Calculated properties

SnWO5 (I4mm), on the lattice of VWO5 by revPBE → calculated direct gap Eg,dir 2.877 eV
Hg2CrGe2 (Imm2) by PET-OMat-S (machine-learned potential) (remark: without LO-TO splitting) → maximum zone-center phonon frequency (no LO-TO splitting) 184 cm⁻¹
ordered In0.25Al0.75P (Amm2) by r2SCAN+rVV10 → calculated direct gap Eg,dir 1.776 eV
ordered Ga0.5Al0.5N (P4/mmm) by PBEsol → crystal density 5.826 g/cm^3, mean NN distance 2.071 Å, a-axis length 2.929 Å, c 4.145 Å, average nearest-neighbor distance at the 6-coordinate Ga site 2.071 Å
PbSiP2 (R3m), under an applied pressure of 2 GPa by PBE+D3(BJ) (remark: doubtful: the k-mesh, or the interpolation on it, may be too coarse) → volume 24.1 Å3/atom
LiAlC (P6_3/mmc) by PBE → volume 12.1 Å3/atom
Ca2N (R-3m), cell parameters taken from Sr2N by PBEsol → in-plane ρλ product 25.50 10⁻¹⁶ Ω m², out-of-plane (c-axis) ρλ product 425.7 10⁻¹⁶ Ω m²
ordered PbS0.75Se0.25 (R-3m) by HSE06 → calculated band-gap energy 0.69 eV
rutile SnO2 (P4_2/mnm) by PET-OMAD-S (machine-learned potential) → E − E(C2221) -452.1 meV atom⁻¹
Al2B4N5As (Cm) by r2SCAN+rVV10 (remark: doubtful: the cells may differ in a second way, such as a distortion that only some of them made, so their differences needn't come from the stated change) → crystal density 3.603 g/cm^3, mean NN distance 1.603 Å, a-axis length 11.77 Å, b-axis lattice constant 2.661 Å, c 8.531 Å, angle between the a and c axes of the conventional cell 123.3 °
Fe4Co3Pd (Im-3m), on the lattice of Fe4Co3Ni by r2SCAN+rVV10 → average DOS within approximately ±0.2 eV of the Fermi level 0.702 states/eV per atom, DOS spin polarization near EF -64.15 %, maximum atom-resolved spin moment 3.089 μ_B
InAlO3 (R32) by LDA → electron effective mass 0.25 m_e
LaAgV2O6 (P4/mmm), under an applied pressure of 8 GPa by optB88-vdW → average DOS within approximately ±0.2 eV of the Fermi level 0.338 states/eV per atom, maximum atom-resolved spin moment 0.593 μ_B
NaGaP2S7 (C2) by PBE → crystal density 2.249 g/cm^3, mean NN distance 2.177 Å, a-axis length 8.702 Å, b-axis lattice constant 9.856 Å, c 6.713 Å, angle between the a and c axes of the conventional cell 103.5 °
VSe2 (P-3m1) by r2SCAN+rVV10 (remark: not the ground state) → average DOS within approximately ±0.2 eV of the Fermi level 0.478 states/eV per atom, average electron speed at the Fermi level 1.919 10⁵ m/s, DOS spin polarization near EF 82.28 %, maximum atom-resolved spin moment 1.329 μ_B
RuCo2Ni2Si10 (R3m), -3% [1-100] uniaxial strain by PBEsol → mean ε_trans 1.060 %
t-ZrO2, under an applied pressure of 2.5 GPa by GW (G0W0 from PBE) → calculated band-gap energy 5.57 eV; vs measured: ZrO2 (tetragonal, P42/nmc) at ambient pressure: band gap = 5.8 eV
Ga2AlN3 (Imm2), -1% [010] uniaxial strain by PET-OMat-S (machine-learned potential) → energy relative to the unstrained structure 1.001 meV atom⁻¹, uniaxial stress σ (positive in tension) -2.914 GPa
BiSbS3 (R3m) by LDA → calculated band-gap energy 0.29 eV
SnSiS2Se2, two-dimensional (2D) nanosheet, biaxially strained in plane by -1.2% by PBEsol+D3(BJ) (remark: doubtful) → ionization potential (IP) 5.39 eV
WSbBr (P-6m2) by LDA (remark: doubtful: it includes the strain energy of another functional's geometry) → E_form 0.21 eV atom⁻¹
shandite Co3Sn2S2, spin-unpolarized by PBE (remark: doubtful: it includes the strain energy of another functional's geometry) → total energy with respect to the ferromagnetically initialised solution 22.38 meV per Co atom
TiNbN2 (C2/m) by PBE → average DOS within approximately ±0.4 eV of the Fermi level 0.427 states/eV per atom
ScCu2GaO4 (P-3m1) by SevenNet-l3i5+D3(BJ) (machine-learned potential) → frequency of the lowest Γ-point optical mode (negative values denote imaginary frequencies) 49.20 cm⁻¹
HfZr2TiN4 (Pmm2), +1.5% [100] uniaxial strain by PBE → average DOS within approximately ±0.2 eV of the Fermi level 0.374 states/eV per atom, energy relative to the unstrained structure 2.696 meV atom⁻¹, uniaxial stress σ (positive in tension) 5.046 GPa
In2GaAlO4 (P312) by MACE-MPA-0 (machine-learned potential) → E_form -1.86 eV atom⁻¹
HfN (F-43m), +2% equibiaxial strain in (110), other strain components zero by PET-MAD-S 1.6 (machine-learned potential) → energy relative to the unstrained structure 15.43 meV atom⁻¹, average in-plane stress (tensile positive) 8.042 GPa
Au4In7Bi (Amm2), (100)-plane biaxial strain: +0.8% by RPBE → volume 26.8 Å3/atom
CoTl3 (P42/mnm) by SevenNet-l3i5 (machine-learned potential) (remark: without LO-TO splitting) → maximum zone-center phonon frequency (no LO-TO splitting) 146 cm⁻¹
ZrTaSe4 (P-3m1) by r2SCAN+rVV10 → volume 23.8 Å3/atom
hexagonal-diamond Ge, (0001)-plane biaxial strain: -2% by Tersoff (force field) → volume 21.9 Å3/atom; vs measured: unstrained Ge (Fd-3m): volume = 22.63 Å³/atom (diffraction)
Ge4PbC3 (P3m1) by GFN1-xTB (tight binding) → frequency of the lowest Γ-point optical mode (negative values denote imaginary frequencies) 46.85 cm⁻¹